monoclinic CsAlS$_{2}$ (C2/c), under uniaxial strain of +2.4% in the [010] direction | sX-LDA | computed band gap 3.77 eV
rhombohedral Ta$_{5}$Nb$_{2}$ (R$\bar{3}$m) | LDA | computed band gap 0.00 eV
tetragonal ScVO$_{4}$ (I4$_{1}$/a), lattice fixed to that of LuVO$_{4}$ | N12-SX | computed band gap 3.96 eV; vs lab value: unstrained ScVO4 (I41/amd): optical gap = 3.49 eV (77 K, lowest band of the luminescence excitation spectrum)
RbSbTe2 (R-3m) | HSE06 | computed band gap 1.12 eV
SeOCl2 (P21/m) | rVV10 | computed band gap 2.46 eV
monoclinic BaZrAs$_{2}$O$_{8}$ (C2/m), lattice fixed to that of BaTiAs$_{2}$O$_{8}$ | HSE06 | computed band gap 5.92 eV
Zr2GaBi3 (P-4m2) | HSE06 | computed band gap 0.00 eV
rhombohedral FeRu$_{2}$Al (R$\bar{3}$m) | HSE06 | computed band gap 0.00 eV
monoclinic TaNb$_{5}$N$_{3}$ (Cm) | LDA | computed band gap 0.00 eV
rhombohedral Bi$_{2}$Se$_{3}$ (R$\bar{3}$c), lattice fixed to that of Bi$_{2}$S$_{3}$ | r2SCAN | computed band gap 0.64 eV; vs lab value: unstrained Bi2Se3 (tetradymite, R-3m): band gap = 0.27 eV (298 K)
orthorhombic RuAsP (Pmn2$_{1}$) | HSE06 | computed band gap 1.02 eV; vs lab value: RuAsP (phase not stated): band gap = 0.8 eV
cubic perovskite BaZrS$_{3}$ | PBEsol | computed band gap 0.37 eV; vs lab value: BaZrS3 (distorted perovskite, Pnma): band gap = 1.85 eV (ceramic, optical measurement)
orthorhombic Cs$_{2}$Rb$_{2}$AuI$_{2}$Br (Cmmm) | HSE06 | computed band gap 3.81 eV
TiSnSe4 (P2221), on the lattice of TiSnS4 | HSE06 | computed band gap 1.64 eV
orthorhombic In$_{2}$Ga$_{4}$PAs$_{5}$ (Pmm2), under uniaxial strain of -3.6% in the [001] direction | B3LYP | computed band gap 0.80 eV
monoclinic AuAg$_{3}$In$_{2}$ (Pm) | HSE06 | computed band gap 0.00 eV
tetragonal CaCo$_{2}$SiP (I4mm) | HSE06 | computed band gap 0.00 eV
hexagonal Li$_{2}$TaNbO$_{4}$ (P$\bar{6}$m2), m/n superlattice, m = 1, n = 1 | HSE06 | computed band gap 2.34 eV
tetragonal Cs$_{2}$NiF$_{5}$ (P4/mmm) | HSE06 | computed band gap 3.75 eV
tetragonal Ru$_{4}$CuAl$_{5}$ (P4/mmm) | optB88-vdW | computed band gap 0.00 eV
orthorhombic TaPd$_{5}$ (Cmmm), (010) in-plane biaxial strain of +0.8% | rev-vdW-DF2 | computed band gap 0.00 eV
rhombohedral GaAlB$_{2}$N$_{4}$ (R3m), under 5 GPa pressure | DD-r2SCANH | computed band gap 4.66 eV
tetragonal MoInO$_{4}$ (I4$_{1}$md) | LDA | computed band gap 0.00 eV
rhombohedral GaSnSbTe$_{4}$ (R3m) | r2SCAN+rVV10 | computed band gap 0.00 eV
trigonal HfZr$_{4}$Se$_{10}$ (P$\bar{3}$m1) | HSE06 | computed band gap 0.98 eV
trigonal Sc$_{2}$InAlN$_{4}$ (P3m1) | DSH | computed band gap 3.03 eV
triclinic TiTeSe$_{2}$S$_{2}$ (P$\bar{1}$), lattice fixed to that of HfTeSe$_{2}$S$_{2}$ | rVV10 | computed band gap 0.21 eV
orthorhombic NiAsTe (Pmn2$_{1}$), lattice fixed to that of NiAsSe | HISS | computed band gap 0.00 eV
rhombohedral In$_{3}$Ga$_{2}$As$_{4}$Sb (R3m), (0001) in-plane biaxial strain of +1% | HSE06 | computed band gap 0.00 eV
tetragonal InAl$_{2}$P$_{2}$As (I$\bar{4}$m2), under uniaxial strain of -3.6% in the [110] direction | HSEsol | computed band gap 1.75 eV
PdSn (P63/mmc), on the lattice of AuSn | HSE06 | computed band gap 0.00 eV; vs lab value: unstrained PdSn (B31, Pnma): band gap = 0 eV (a metal, no gap)
orthorhombic CsAuCaTe$_{2}$ (Cmme) | sX-LDA | computed band gap 2.38 eV